Task: estimate the vdW-DF-C09 result for TiNi4Pt5 [P4/mmm] (remark: doubtful).
Answer: magnetic moment 0.29 μB/atom

Task: estimate the DFT (PBEsol) result for Au8Cr [I4/mmm].
Answer: magnetic moment 0.48 μB/atom

Task: estimate the DFT (PBEsol) result for CeFeSi [P4/nmm] (+2.25% biaxial strain in the (001) plane).
Answer: magnetic moment 0.07 μB/atom

Q: What does rVV10 give for C4H12Br4FeAs [F-43m] (+4.5% [001]/[110] shear strain)?
A: The magnetic moment is 0.23 μB/atom.

Q: What does r2SCAN meta-GGA give for TaNbRuCo3 [R3m] (+1.6% biaxial strain in the (11-20) plane) (remark: doubtful)?
A: The magnetic moment is 0.84 μB/atom.

Task: estimate the MGGAC result for CrCs2ClBr5 [I4mm] (spins antiparallel between neighbouring (001) planes).
Answer: magnetic moment 0.00 μB/atom

Q: What does TM give for Fe2B [I4/mcm] (-2.4% biaxial strain in the (001) plane)?
A: The magnetic moment is 1.20 μB/atom.
Measurements on unstrained Fe2B (CuAl2 type, I4/mcm) find a saturation moment per atom of 1.27 μB.

Task: estimate the DFT (PBEsol) result for AlCoNbLi [P42/mmc].
Answer: magnetic moment 0.13 μB/atom

Task: estimate the HSE06 hybrid DFT result for CoV [Pm-3m] (uniaxial strain ∥ [111]: +3%, transverse dimensions constant).
Answer: magnetic moment 1.01 μB/atom

Task: estimate the r2SCAN meta-GGA result for Mo4CoRh [F-43m].
Answer: magnetic moment 0.26 μB/atom

Task: estimate the r2SCAN meta-GGA result for Ta4Co3Ir3Al6 [C2].
Answer: magnetic moment 0.33 μB/atom

Q: What does WC give for Co2FeGe [P4/mmm]?
A: The magnetic moment is 1.30 μB/atom.
Experimentally, Co2FeGe (full-Heusler, Fm-3m) has a saturation moment per atom of 1.385 μB.

Task: estimate the HISS result for CaBe2Ge2-type Co2UP2.
Answer: magnetic moment 0.57 μB/atom

Q: What does DFT (PBEsol) give for Cr2NiScO6 [R3] (-3.6% uniaxial strain parallel to [11-20])?
A: The magnetic moment is 0.30 μB/atom.

Q: What does DFT (PBEsol) give for Co4Ru4Si3Ge [Pm]?
A: The magnetic moment is 0.03 μB/atom.

Task: estimate the WC result for Hf2Mn4Al3 [P-3m1] (spins ferromagnetic).
Answer: magnetic moment 0.33 μB/atom

Task: estimate the rVV10 result for VTiZrSe6 [Cm].
Answer: magnetic moment 0.13 μB/atom

Q: What does PBEsol+SOC give for MnPt6In [P4/mmm]?
A: The magnetic moment is 0.50 μB/atom.

Q: What does rMS-RPBEl give for GaCe [Cmcm] (+1% (001) biaxial strain)?
A: The magnetic moment is 0.56 μB/atom.

Q: What does HSEsol give for Al2NiCo3 [Cm] (-0.8% (100) biaxial strain)?
A: The magnetic moment is 0.97 μB/atom.

Q: What does MN15-L give for Pd5Pt2Fe3 [P4/mmm]?
A: The magnetic moment is 1.16 μB/atom.

Task: estimate the DFT-LDA result for AlCuCoRu [P4mm] (+1.5% [001]/[110] shear strain).
Answer: magnetic moment 0.36 μB/atom

Q: What does TM give for Mg2Pt9Ir [P4/mmm] (remark: doubtful)?
A: The magnetic moment is 0.00 μB/atom.

Q: What does DFT (PBEsol) give for Co3Ag3Cu [Cm]?
A: The magnetic moment is 0.72 μB/atom.

Q: What does DFT (PBEsol) give for CrRuLaSi2 [I-4m2]?
A: The magnetic moment is 0.40 μB/atom.

Task: estimate the BEEF-vdW result for CoNi7 [R-3m].
Answer: magnetic moment 0.72 μB/atom

Task: estimate the vdW-DF-cx result for Ti2Cu3 [I4/mmm] (remark: doubtful: the smearing may have much effect on the result).
Answer: magnetic moment 0.00 μB/atom

Q: What does r2SCAN meta-GGA give for CuPtCo3 [R3m] (external pressure of 10 GPa)?
A: The magnetic moment is 1.13 μB/atom.

Task: estimate the r2SCAN meta-GGA result for Fe5Ta4Ti [P4/mmm] (+1.2% (001) biaxial strain) (remark: doubtful).
Answer: magnetic moment 0.39 μB/atom

Q: What does vdW-DF2 give for GaCoGe [P4/nmm]?
A: The magnetic moment is 0.16 μB/atom.

Q: What does DFT-LDA give for AgFeO4 [I-4] (-0.8% (100) biaxial strain)?
A: The magnetic moment is 0.15 μB/atom.

Task: estimate the HSE06 hybrid DFT result for wurtz-stannite FeCu2SiS4 (magnetic ordering: 90° spiral).
Answer: magnetic moment 0.00 μB/atom